Computed values

Task: estimate the DFT (PBE) result for Al_Co in TaNbCo4 (space group No. 216) (1/16 substitution).
Answer: unit cell dimension a 6.746 Å, average distance from the dopant site to its 6 nearest neighbors 2.397 Å and relative change in mean atomic volume 1.079 %

Task: estimate the DFT-LDA result for the (001) surface of rutile VO2 (space group P42/mnm) (6.8 Å film).
Answer: mean NN distance 1.817 Å, film thickness measured between the outermost atomic centers 5.454 Å and min. internuclear distance 1.753 Å

Task: estimate the DFT (PBE) result for O_F (next to 2 Co and 1 Mn) in MnCoF4 (space group No. 35) (1/16 substitution).
Answer: total magnetization of the cell 1 μ_B and largest atomic spin magnetic moment 4.539 μ_B

Q: What does DFT (PBE) give for the TaRe2(110) surface (space group No. 139) (8.9 Å thick)?
A: The work function Φ is 4.89 eV.

Q: What does DFT (PBEsol) give for HfGeSi4N8 (space group R3m) (remark: doubtful: it includes the strain energy of another functional's geometry)?
A: The E_form is -0.85 eV per atom.

Q: What does LAK give for Sn5Si3 (space group No. 8)?
A: The theoretical energy of the lowest unoccupied state relative to the highest occupied state is 0.032 eV.

Task: estimate the r²SCAN+D3(BJ) result for a sheet of tetradymite-type Sb2SeTe2 (2 ML).
Answer: theoretical band-gap energy 0.53 eV
In experiments on bulk Sb2SeTe2 (R-3m), the band gap is 0.34 eV (296 K, optical transmission).

Task: estimate the DFT-LDA result for the hexagonal ZnSe(10-10) surface (10.5 Å thick) (remark: doubtful: it includes the strain energy of another functional's geometry).
Answer: specific surface energy 0.46 J m-2
In the lab, ZnSe (F-43m) shows a surface energy of 0.6 J/m² ((110) face, fracture energy, fracture experiments).

Task: estimate the r2SCAN meta-GGA result for the B2 TiRu(110) surface (10.9 Å thick).
Answer: electronic DOS in a window of about ±0.2 eV centered on the Fermi energy 0.628 states/eV per atom

Q: What does DFT-LDA give for the InGaPAs(11-20) surface (space group No. 160) (6.1 Å thick)?
A: The ionization energy is 5.30 eV.

Task: estimate the DFT (PBE) result for A15 Mo3Ge.
Answer: electronic DOS in a window of about ±0.4 eV centered on the Fermi energy 0.524 states/eV per atom

Q: What does DFT-LDA give for the Pb2SnSeTe2(10-10) surface (space group No. 164) (15.7 Å thick)?
A: The ionization energy is 4.53 eV.

Q: What does HSE06 hybrid DFT give for v_Te^× (next to 3 Sc) in ScGe2SbTe5 (space group No. 156) (36-atom supercell) (remark: doubtful: the moment doesn't fit the electron count, so bands are partly filled on this k-mesh)?
A: The theoretical max. energy gap near E_F is 0.450 eV, the theoretical energy of the lowest unoccupied state relative to the highest occupied state is 0.000 eV, the total magnetization of the cell is 1 μ_B and the largest atomic spin magnetic moment is 0.142 μ_B.

Q: What does rev-vdW-DF2 give for v_In^× (site 2 of 6) in In6P5Sb (space group No. 1) (supercell size: 36 atoms, reference: pure elements) (remark: doubtful: it includes the strain energy of another functional's geometry)?
A: The ΔE_f is 1.49 eV.

Q: What does DFT (PBEsol) give for the (001) surface of FeB-type TiSi (space group Pnma) (7.5 Å film) (remark: doubtful: it includes the strain energy of another functional's geometry)?
A: The specific surface energy is 2.70 J m-2.

Q: What does HSE06 hybrid DFT give for GeSi2 (space group No. 164) (+1% biaxial epitaxial strain on (0001), i.e. {111} referred to the cubic parent cell)?
A: The theoretical max. energy gap near E_F is 1.087 eV and the theoretical energy of the lowest unoccupied state relative to the highest occupied state is 1.087 eV.

Task: estimate the HSE06 hybrid DFT result for Hg_Tl (next to 3 Se and 1 Tl) in Tl2Ga2Se3Te (space group No. 156) (1/8 substitution) (remark: doubtful: the step to a band edge, which was taken from another method's bands, may not hold here).
Answer: theoretical energy of the lowest unoccupied state relative to the highest occupied state 0.000 eV

Q: What does r2SCAN meta-GGA give for the Zr2Ti2NbN5(010) surface (space group No. 71) (6.6 Å thick) (remark: doubtful: it includes the strain energy of another functional's geometry)?
A: The specific surface energy is 1.38 J m-2.

Q: What does PET-OMat-S (machine-learned potential) give for the MnVBi2(11-20) surface (space group No. 164) (8.4 Å thick)?
A: The specific surface energy is 0.73 J m-2.

Task: estimate the MACE-MPA-0 (machine-learned potential) result for Sc4InGa (space group No. 187).
Answer: volume per atom 22.1 Å^3/atom

Q: What does DFT (PBEsol) give for Li_i^× in Al2B4PN5 (space group No. 21) (24-atom supercell)?
A: The theoretical max. energy gap near E_F is 1.604 eV and the theoretical energy of the lowest unoccupied state relative to the highest occupied state is 0.000 eV.

Task: estimate the r2SCAN meta-GGA result for the (010) surface of PdNiSi2 (space group Pmmn) (4.9 Å film).
Answer: mean NN distance 2.354 Å, film thickness measured between the outermost atomic centers 3.211 Å and min. internuclear distance 2.280 Å

Task: estimate the DFT-LDA result for Sr_Bi^× in Sr4Bi3 (space group No. 220) (28-atom host supercell, Bi-rich regime).
Answer: ΔE_f 3.04 eV

Q: What does r²SCAN+rVV10 give for a sheet of In5GaTe2Se4 (space group No. 8) (thickness 1 layer) (remark: doubtful)?
A: The CBM depth below vacuum is 4.39 eV.

Q: What does PET-OMat-S+D3(BJ) (machine-learned potential) give for a sheet of WSeTe (space group No. 164) (4 ML)?
A: The cleavage energy E_cl is 0.65 J m-2.

Task: estimate the DFT-LDA result for the Sr2PbO4-type Cd2SnO4(010) surface (5.0 Å thick).
Answer: ionization energy 6.05 eV

Task: estimate the PET-OMat-S (machine-learned potential) result for Si_P in half-Heusler LiMgP (space group No. 216) (1/16 substitution).
Answer: ΔE_sub 2.72 eV

Q: What does PET-OMat-S (machine-learned potential) give for orthorhombic MgSiN2 (space group No. 33)?
A: The volume per atom is 10.9 Å^3/atom.

Task: estimate the r2SCAN meta-GGA result for Al2AsP (space group No. 8) (remark: doubtful: it includes the strain energy of another functional's geometry).
Answer: E_form -0.68 eV per atom

Q: What does mBJ give for Sc2O2Se (space group No. 139)?
A: The theoretical max. energy gap near E_F is 2.036 eV and the theoretical energy of the lowest unoccupied state relative to the highest occupied state is 2.036 eV.

Task: estimate the DFT (PBE) result for a neutral Nb vacancy in Nb2VCN2 (space group I4/mmm) (30-atom cell, from the pure elements).
Answer: ΔE_f 1.22 eV

Task: estimate the SevenNet-0 (machine-learned potential) result for Si_i^× in SnSi2Ge3 (space group No. 119) (supercell size: 54 atoms, reference: pure elements).
Answer: ΔE_f 1.86 eV